In4NPAs2 (R3m), uniaxial strain ε = -4.5% along [0001]; PBE; calculated electronic band gap 0.00 eV
Cd3HgZn2Te6 (P3m1), at 4.5 GPa; PBE; atomic volume 30.7 Å^3/atom
Pb2ZnSe3 (P3m1); MACE-MPA-0 (machine-learned potential); atomic volume 33.5 Å^3/atom
ordered W0.5Mo0.5Se1.5Te0.5, freestanding sheet, uniaxial strain of +0.75% in the sheet plane, transverse to the shortest primitive vector; Stillinger-Weber (force field); strain energy 0.593 meV atom⁻¹; 2D uniaxial stress σ (positive in tension) 0.775 N/m
ordered Ta0.5Nb0.5P (Pmm2); optB88-vdW; calculated electronic band gap 0.00 eV
LiAuTe (Fddd), uniaxial strain ε = +3% along [010]; PBE; strain energy 0.959 meV atom⁻¹; stress along the uniaxial loading direction (positive for tension) 0.393 GPa
MoV3O8 (C2/m); PBEsol; mean density of states in a window of roughly ±0.4 eV centred on E_F 0.599 states/eV per atom; spin polarization ratio near the Fermi energy 35.75 %; maximum site-projected spin moment 0.887 Bohr magnetons
LiVSe2 (R-3m), at 2 GPa; PBEsol; unit-cell parameter a 3.612 angstrom; cell length c 18.43 angstrom; calculated density 5.162 g/cc; mean nearest-neighbor separation 2.563 angstrom; shortest Li–X distance (X in the first shell) 2.648 angstrom; distance from lithium to the furthest atom in its first coordination sphere 2.648 angstrom
Ni2InSn (Fm-3m); vdW-DF-cx; atomic volume 15.3 Å^3/atom
FeCo2NiB2 (Cm); PBEsol; unit-cell parameter a 6.928 angstrom; b-axis length 4.173 angstrom; cell length c 4.938 angstrom; calculated density 8.287 g/cc; mean nearest-neighbor separation 2.101 angstrom; conventional-cell β 134.5 °
Sr2NbTiO6 (P4/mmm), +4.5% (001) biaxial strain; r²SCAN; atomic volume 13.4 Å^3/atom
Pd3Pb2Se2 (R-3m); r²SCAN; mean density of states in a window of roughly ±0.2 eV centred on E_F 0.362 states/eV per atom
ZnSn3O4 (I4mm); PBE+U+D3(BJ)-ATM; electron band mass 0.35 mₑ
GeSi3C3Sn (Pm), -2.4% (010) biaxial strain; LDA; atomic volume 13.2 Å^3/atom
Zr2WGe6 (C222), +1.5% shear strain between [100] and [010]; PBEsol; mean density of states in a window of roughly ±0.2 eV centred on E_F 0.272 states/eV per atom; strain energy 1.212 meV atom⁻¹; shear stress 1.615 GPa
Mo4S3Se2Te3 (Pm), +2% biaxial strain in the (001) plane; HSE06@PBE; calculated electronic band gap 0.83 eV
Si5CGe4 (Imm2), +1% (001) biaxial strain; PBEsol; lowest optical phonon frequency at Γ (imaginary shown as negative) 63.47 cm-1
ordered RuGe0.25Si0.75 (R3); PET-OMat-S (machine-learned potential); formation energy per atom -0.51 eV per atom
CoNi6Cu (P4/mmm); PBEsol; unit-cell parameter a 3.474 angstrom; cell length c 6.948 angstrom; calculated density 9.400 g/cc; mean nearest-neighbor separation 2.442 angstrom; shortest Cu–X distance (X in the first shell) 2.456 angstrom; distance from copper to the furthest atom in its first coordination sphere 2.476 angstrom
Al3NAs2 (I-4m2); PET-OMat-S (machine-learned potential); B_0 91 GPa
La3TiAl2O9 (P4/mmm), uniaxial strain ε = -2% along [110]; PBE; unit-cell parameter a 3.836 angstrom; cell length c 11.67 angstrom; calculated density 6.409 g/cc; mean nearest-neighbor separation 2.061 angstrom; shortest La–X distance (X in the first shell) 2.678 angstrom; distance from lanthanum to the furthest atom in its first coordination sphere 2.790 angstrom
fluorite-type platinum dialuminide; LAK; atomic volume 17.3 Å^3/atom; vs measured: volume = 17.20 Å³/atom (diffraction)
CoMnP (P-62m), input structure in space group P-62m; PBEsol; mean density of states in a window of roughly ±0.2 eV centred on E_F 0.601 states/eV per atom; spin polarization ratio near the Fermi energy -20.82 %; maximum site-projected spin moment 2.606 Bohr magnetons
ordered Zr0.25Ti0.75O2 (C222), uniaxial strain ε = -0.8% along [001]; GFN1-xTB (tight binding); strain energy 0.341 meV atom⁻¹; stress along the uniaxial loading direction (positive for tension) -1.271 GPa
PdAu7 (Cmmm), uniaxial strain ε = -1% along [100]; PBEsol; unit-cell parameter a 5.722 angstrom; b-axis length 16.25 angstrom; cell length c 2.907 angstrom; calculated density 18.24 g/cc; mean nearest-neighbor separation 2.838 angstrom; shortest Au–X distance (X in the first shell) 2.820 angstrom
GaAlNP (P3m1), -0.8% biaxial strain in the (0001) plane; SevenNet-l3i5 (machine-learned potential); strain energy 0.899 meV atom⁻¹; mean biaxial stress (tension positive) -1.163 GPa
EuPbS2 (R-3m); PBEsol; net spin moment 1.75 μB per atom
silver antimony sulfide (Pmmm), under biaxial strain of +2.4% in the (001) plane, other dimensions fixed; PBE; mean density of states in a window of roughly ±0.2 eV centred on E_F 0.560 states/eV per atom; Fermi-surface average of v_F 5.071 10⁵ m/s
CoPd (P3m1), uniaxial strain ε = -2.4% along [0001]; PBE; unit-cell parameter a 2.710 angstrom; cell length c 12.50 angstrom; calculated density 10.36 g/cc; mean nearest-neighbor separation 2.530 angstrom; shortest Co–X distance (X in the first shell) 2.403 angstrom; distance from cobalt to the furthest atom in its first coordination sphere 2.710 angstrom
MgLaYO4 (I4mm); TPSS; calculated E_g (direct) 2.879 eV
ordered Ge0.125Si0.875 (R3m), +1.6% (0001) biaxial strain; GFN1-xTB (tight binding) (remark: doubtful: the gap is so narrow that the bands may be inverted); direction-averaged hole mass m_h (harmonic mean) 0.311 mₑ
CuPt-ordered Ga0.5Al0.5As (R3m); PBEsol; direction-averaged hole mass m_h (harmonic mean) 0.177 mₑ